DFT results

| compound | symmetry | system | functional | remark | result | experiment |
|---|---|---|---|---|---|---|
| alpha-cristobalite germanium oxide | - | - | B3PW91 | - | theoretical band gap 5.6 eV | GeO2 (rutile, P42/mnm): band gap 4.68 eV (10 K, optical absorption) |
| FePd2Se2 | Ibam | -0.8% uniaxial strain along [010] | DFT-PBEsol | - | net moment 0.0 μB per atom | - |
| Zn₅STe₄ | Imm2, orthorhombic | - | WC | - | theoretical band gap 0.9 eV | - |
| W₃MoCu₂Al₁₀ | P4/mmm, tetragonal | (001) plane strained biaxially by +1% | DFT-r2SCAN | doubtful: the average over energy may be far from the value at the Fermi level itself, and can even change the other way | density of states within about 0.4 eV of the Fermi level 0.128 states/eV per atom | - |
| LN-type zinc metastannate | - | (112̄0) plane strained biaxially by -0.75% | DFT-HSE06 | - | lattice constant a 5.252 Å; lattice constant c 13.94 Å; density 6.897 g/cm³; mean distance to the nearest neighbour 2.005 Å; shortest distance from O to its first shell of neighbours 1.994 Å; longest distance from O to its first shell of neighbours 2.335 Å | unstrained ZnSnO3 (R3c): a = 5.262, c = 14.003 Å (powder) |
| hcp Ar | P63/mmc | - | PET-MAD-S 1.6+D3(BJ) (machine-learned potential) | - | shear modulus (Hill average) 1.02 GPa; Young's modulus (Hill average) 2.79 GPa; elastic constant C11 4.30 GPa; elastic constant C12 2.95 GPa; elastic constant C13 2.61 GPa; elastic constant C33 6.25 GPa | Ar (solid, Fm-3m): shear modulus 1 GPa (76.8 K, Hill average of single-crystal elastic constants), Young's modulus 3.5 GPa (0 K) |
| LaAu₄Sn | F4̄3m, cubic | - | revTPSS | - | volume 21 Å³ per atom | - |
| Li2CdMg | F-43m | - | DFT-PBEsol | - | density 3.332 g/cm³; mean distance to the nearest neighbour 2.900 Å; lattice constant a 6.696 Å; mean distance from the Mg site to its 8 nearest neighbours 2.900 Å | - |
| Hf3Ge2SiN8 | R3m | - | SevenNet-0 (machine-learned potential) | - | shear modulus (Hill average) 101.0 GPa; Young's modulus (Hill average) 263.6 GPa; elastic constant C11 349.4 GPa; elastic constant C12 153.1 GPa; elastic constant C13 156.6 GPa; elastic constant C33 392.2 GPa | - |
| V₇Mo₂ | C2/m, monoclinic | - | DFT-PBEsol | - | volume 13 Å³ per atom | - |
| LaTaN₂O | Fmmm, orthorhombic | under biaxial strain of +1.5% in the (100) plane, other dimensions fixed | DFT-HSE06 | - | theoretical band gap 1.6 eV | unstrained LaTaN2O (phase not stated): optical gap 2.0 eV (powder, diffuse reflectance onset) |
| Ta2TiSi3C6 | P3m1 | +3% biaxial strain in the (11-20) plane | PET-OMat-S (machine-learned potential) | - | energy relative to the unstrained cell 26.39 meV/atom; mean in-plane stress, positive in tension 11.24 GPa | - |
| HfTi3O8 | Immm | - | GFN1-xTB (tight binding) | doubtful | mean electron mass 1.97 electron masses | - |
| WO3 | Pbcn | -2% biaxial strain in the (001) plane | DFT-HSE06 | - | lattice constant a 7.399 Å; lattice constant b 7.573 Å; lattice constant c 7.765 Å; density 7.078 g/cm³; mean distance to the nearest neighbour 1.780 Å; shortest distance from W to its first shell of neighbours 1.750 Å | unstrained WO3 (rhombic, Pbcn): density 7.16 g/cm³ |
| Sr₂RuFeS₆ | C2/m, monoclinic | - | HSE12 | - | largest spin moment on one atom 3.864 μB | - |
| C₁₈H₄Cl₄Sb₄S₄ | P1̄, triclinic | - | r2SCAN+D3(BJ) | - | energy of formation 0.2 eV per atom | - |
| Au₂SnSb | P4/mmm, tetragonal | - | DFT-PBEsol | - | energy of formation -0.1 eV per atom | - |
| Mo₅W₄Al | P4/mmm, tetragonal | at the lattice parameters of Ta₅W₄Al | DFT-PBEsol | - | bulk modulus 193 GPa | - |
| 6H-zinc(II) sulfide | P6₃mc, hexagonal | (101̄0) plane strained biaxially by -1% | vdW-DF | - | volume 21 Å³ per atom | unstrained ZnS (8-layer polytype, P63mc): volume 19.71 Å³/atom (diffraction) |
| NaLi₃O₄ | P1̄, triclinic | P1̄ ordering, 44% unlike pairs | DFT-PBEsol | doubtful: a label or description may not fit the structure that was computed | energy of formation -1.3 eV per atom | - |
| Mg₃LuTi₂N₃O₃ | C2/m, monoclinic | - | DFT-HSE06 | - | volume 10 Å³ per atom | - |
| LaMnSbO₆ | P312, trigonal | at p = 9 GPa | LMBJ | doubtful | hole mass (harmonic mean over directions) 3.362 m_e | - |
| Ba₂GaSb₂ | Cmc2₁, orthorhombic | - | EV93 | - | density of states within about 0.2 eV of the Fermi level 0.311 states/eV per atom | - |
| Be₂Zn₃Te₅ | R3m, rhombohedral | - | r2SCAN+D4 | - | mean electron mass 0.41 electron masses | - |
| MnMoP₂ | P6₃/mmc, hexagonal | - | PBEsol+SOC | - | density of states within about 0.2 eV of the Fermi level 0.493 states/eV per atom; largest spin moment on one atom 1.526 μB; largest orbital moment on one atom, in size 0.004 μB | - |
| ZrB12 | Fm-3m | -1% biaxial strain in the (001) plane | DFT-r2SCAN | - | density of states within about 0.4 eV of the Fermi level 0.095 states/eV per atom; energy relative to the unstrained cell 2.653 meV/atom; mean in-plane stress, positive in tension -5.539 GPa | - |
| CaB₂Se₄ | Cccm, orthorhombic | - | DFT-HSE06 | - | mean electron mass 0.48 electron masses | - |
| BaScB₂O₆ | R3̄, rhombohedral | [11̄00] axis strained uniaxially by +1% | SevenNet-0 (machine-learned potential) | - | volume 14 Å³ per atom | - |
| HfN | P-62m | -1.5% biaxial strain in the (0001) plane | DFT-PBEsol | - | volume 12 Å³ per atom | unstrained HfN (Fm-3m): volume 11.53 Å³/atom (diffraction) |
| In₅AlP₄Sb₂ | Cm, monoclinic | +1% strain along [010], no Poisson relaxation | DFT-HSE06 | - | theoretical band gap 0.5 eV | - |
| NiMn₂TiO₆ | R3, rhombohedral | - | PET-OMat-S (machine-learned potential) | - | elastic constant C44 70.94 GPa; Poisson's ratio (Hill average) 0.298; longitudinal speed of sound in a polycrystal 7.339 km/s; transverse speed of sound in a polycrystal 3.939 km/s; elastic Debye temperature 596.9 K | - |
| Mg₂Cd₅STe₆ | Cm, monoclinic | +2% strain along [010], no Poisson relaxation | PET-OMAD-S (machine-learned potential) | - | energy relative to the unstrained cell 2.376 meV/atom; uniaxial stress, positive in tension 1.165 GPa | - |